{"compound": "Cu1 N2 Na1 Sn1", "space_group": "P4̄m2, #115", "system": "on the lattice of NaCuTiN2", "method": "DFT (PBE)", "theoretical band gap [eV]": 0.00}
{"compound": "Al1 Bi2 O6 Ti1", "space_group": "P4/mmm, #123", "method": "vdW-DF-cx", "density of states within about 0.2 eV of the Fermi level [states/eV per atom]": 0.300}
{"compound": "ordered W₀.₅Mo₀.₅S₁.₇₅Te₀.₂₅", "space_group": "P3m1, #156", "method": "rev-vdW-DF2", "remark": "doubtful: it includes the strain energy of another functional's geometry", "energy of formation [eV/atom]": -0.86}
{"compound": "hcp Ir", "space_group": "P63/mmc", "system": "+2% biaxial strain in the (0001) plane", "method": "DFT (r2SCAN)", "strain normal to the (0001) plane [%]": -1.486}
{"compound": "Hf3 Nb1 O8", "space_group": "Amm2, #38", "method": "DFT (LDA)", "remark": "doubtful: a missing or small moment may come from starting with too little spin, or none", "density of states within about 0.4 eV of the Fermi level [states/eV per atom]": 0.339}
{"compound": "ordered HfS₀.₅SeTe₀.₅", "system": "two-dimensional crystal, on the lattice of Pt2SSe2Te", "method": "DFT (PBE)", "remark": "doubtful", "work function [eV]": 4.85}
{"compound": "N4 Zr3", "space_group": "I4̄3d, #220", "method": "DFT (PBE)", "mean electron mass [m_e]": 0.59}
{"compound": "orthorhombic LaInO₃", "system": "+2% biaxial strain in the (001) plane, other dimensions held", "method": "DFT (PBE)", "theoretical band gap [eV]": 2.47}
{"compound": "Pd1 Pt1 V6", "space_group": "Pm3̄, #200", "system": "-0.75% biaxial strain in the (001) plane", "method": "MACE-MPA-0 (machine-learned potential)", "energy relative to the unstrained cell [meV/atom]": 1.533, "mean in-plane stress, positive in tension [GPa]": -2.433}
{"compound": "Ni1 Pd1 Si2", "space_group": "Pmc2₁, #26", "system": "-1% uniaxial strain along [001]", "method": "DFT (PBEsol)", "density of states within about 0.2 eV of the Fermi level [states/eV per atom]": 0.270, "uniaxial stress, positive in tension [GPa]": -2.196}
{"compound": "BaSrTi2O6", "space_group": "Cm", "system": "-1.6% biaxial strain in the (010) plane", "method": "DFT (PBEsol)", "mean electron mass [m_e]": 0.68}
{"compound": "B2 S3", "space_group": "R3̄c, #167", "method": "r2SCAN+rVV10", "volume [Å³/atom]": 17.8, "experiment": "B2 S3 (P21/c): volume = 20.04 Å³/atom (diffraction)"}
{"compound": "Al1 In2 P2 Sb1", "space_group": "Imm2, #44", "system": "+1.5% biaxial strain in the (100) plane", "method": "PET-OMAD-S (machine-learned potential)", "lowest optical phonon at the zone centre (negative if imaginary) [cm⁻¹]": 54.13}
{"compound": "Al1 Ga1 O3", "space_group": "P2₁, #4", "method": "DFT (PBEsol)", "shortest distance from O to its first shell of neighbours [Å]": 1.699, "longest distance from O to its first shell of neighbours [Å]": 1.897}
{"compound": "As1 Br1 Pb1 Sr1", "space_group": "Pmm2, #25", "system": "on the lattice of SrPbAsI", "method": "PBE+D3+SOC", "theoretical band gap [eV]": 0.27}
{"compound": "La1 Mn2 Si2", "space_group": "I4/mmm, #139", "system": "+1.5% biaxial strain in the (001) plane", "method": "revPBE", "density of states within about 0.2 eV of the Fermi level [states/eV per atom]": 0.582, "spin polarisation near the Fermi level [%]": -15.40, "largest spin moment on one atom [μB]": 1.891, "experiment": "unstrained La1 Mn2 Si2 (I4/mmm): ordered moment = 2.4 μB (for Mn, roughly, the total moment in a canted structure, at 2 K, by neutron diffraction)"}
{"compound": "Sb1 Sc1 Se2 Te1", "system": "two-dimensional crystal, +2% biaxial strain in its plane", "method": "PET-OMat-S+D3(BJ) (machine-learned potential)", "remark": "without LO-TO splitting", "top optical phonon [cm-1]": 259}
{"compound": "Ge6 Si5 Sn1", "space_group": "Pmm2, #25", "method": "GFN1-xTB (tight binding)", "remark": "doubtful: the gap is so narrow that the bands may be inverted", "hole mass (harmonic mean over directions) [m_e]": 0.306}
{"compound": "ordered Ge₀.₁₂₅Si₀.₈₇₅C", "space_group": "P3m1, #156", "method": "GFN1-xTB (tight binding)", "hole mass (harmonic mean over directions) [m_e]": 0.999, "shear modulus (Hill average) [GPa]": 132.0, "Young's modulus (Hill average) [GPa]": 324.4, "elastic constant C11 [GPa]": 389.7, "elastic constant C12 [GPa]": 122.0}
{"compound": "Cu1 Ga1 O4 Si1", "space_group": "Cc, #9", "system": "+1.5% biaxial strain in the (001) plane", "method": "optB88-vdW", "theoretical smallest direct gap [eV]": 1.073}
{"compound": "Hg1 Li1 Sn1", "space_group": "P6₃/mmc, #194", "method": "DFT (PBE)", "energy of formation [eV/atom]": -0.16}
{"compound": "Cu6 Pt1", "space_group": "R3̄m, #166", "system": "-3% biaxial strain in the (0001) plane", "method": "WC", "density of states within about 0.2 eV of the Fermi level [states/eV per atom]": 0.321}
{"compound": "Cu1 Fe1 Se2", "space_group": "R3̄m, #166", "system": "started as R-3m", "method": "PET-OMat-S (machine-learned potential)", "remark": "without LO-TO splitting", "top optical phonon [cm-1]": 205}
{"compound": "ordered Hf₀.₂₅Zr₀.₇₅O₂", "space_group": "Pm, #6", "system": "+2.4% biaxial strain in the (001) plane, other dimensions held", "method": "DFT (PBEsol)", "remark": "doubtful", "mean electron mass [m_e]": 1.54}